First-principles data

The point defect S_O (4-fold site) in orthorhombic LaScO3 (Pnma) (substitution level 1/24) was studied in PBEsol, where its theoretical maximum gap around the Fermi energy equals 3.591 eV and its theoretical energy of the lowest unoccupied state relative to the highest occupied state equals 3.591 eV. When undoped LaScO3 (Pnma) is measured, the band gap is 6.0 eV (onset of optical conductivity). Within PBE0, HfBr2I2 (P-1) is found to have a theoretical maximum gap around the Fermi energy of 3.998 eV and a theoretical energy of the lowest unoccupied state relative to the highest occupied state of 3.998 eV. Within HSE12, monoclinic Zn3SbI3 (Pm) is found to have a theoretical maximum gap around the Fermi energy of 2.099 eV and a theoretical energy of the lowest unoccupied state relative to the highest occupied state of 2.099 eV. Within LDA, the neutral point defect Se_Sn (site 2 of 3) in triclinic Sn3PtS4Se4 (P1) (simulation box of 24 atoms) is found to have a theoretical maximum gap around the Fermi energy of 0.481 eV and a theoretical energy of the lowest unoccupied state relative to the highest occupied state of 0.481 eV. Within r2SCAN, wurtzite BeO (P63mc) is found to have a theoretical maximum gap around the Fermi energy of 8.523 eV and a theoretical energy of the lowest unoccupied state relative to the highest occupied state of 8.523 eV. When it is measured, the band gap is 10.6 eV (wurtzite). Al substituting for Ge in Zr2TiGeO8 (P2) (1 in 4) was studied in HSE06, where its theoretical maximum gap around the Fermi energy equals 2.707 eV, its theoretical energy of the lowest unoccupied state relative to the highest occupied state equals 1.798 eV, its total magnetization of the cell equals 1 μB and its max. atomic spin moment ms equals 0.435 μB. Within M06-SX, monoclinic CdGa2Se2Te2 (C2) is found to have a theoretical maximum gap around the Fermi energy of 2.147 eV and a theoretical energy of the lowest unoccupied state relative to the highest occupied state of 2.147 eV. Within LDA, a neutral Pd interstitial in SrPdF6 (R-3) (32-atom cell) is found to have a theoretical maximum gap around the Fermi energy of 0.558 eV and a theoretical energy of the lowest unoccupied state relative to the highest occupied state of 0.051 eV. Within r²SCAN0, monoclinic Zn2STe (Cm) is found to have a theoretical maximum gap around the Fermi energy of 2.166 eV and a theoretical energy of the lowest unoccupied state relative to the highest occupied state of 2.166 eV. As measured, ZnS0.5Te0.5 (alloy) has a band gap of 2.36 eV. Within B3LYP, the point defect Li_Be in trigonal Rb3NaBe2F8 (P-3m1) (x_Li = 12.5%) is found to have a theoretical maximum gap around the Fermi energy of 6.171 eV, a theoretical energy of the lowest unoccupied state relative to the highest occupied state of 2.478 eV, a total magnetization of the cell of 1 μB and a max. atomic spin moment ms of 0.586 μB. Within TASK, tetragonal Na2HgSe2 (I4/mmm) is found to have a theoretical maximum gap around the Fermi energy of 2.299 eV and a theoretical energy of the lowest unoccupied state relative to the highest occupied state of 2.299 eV. The neutral point defect Vac_Be in tetragonal BeGaAlSe4 (I-4) (simulation box of 56 atoms) was studied in HSE06, where its theoretical maximum gap around the Fermi energy equals 1.480 eV and its theoretical energy of the lowest unoccupied state relative to the highest occupied state equals 1.480 eV.